C8H10K2N2Zn (C2/c): theory against experiment

Volume: measured: 14.08 Å³/atom (170 K, diffraction) | calculated: r2SCAN+rVV10 13.06 Å³/atom